Computed values

PBEsol run on double perovskite Ba₂MnMoO₆ in #225 finished: maximum spin magnetic moment on a single atom = 4.146 Bohr magnetons [experimental value: ordered moment = 3.87 μB (for Mn, 1.5 K, neutron powder diffraction)]
HSE06 run on NaTiSSe in #25, under biaxial strain of +3% in the (001) plane finished: maximum spin magnetic moment on a single atom = 0.963 Bohr magnetons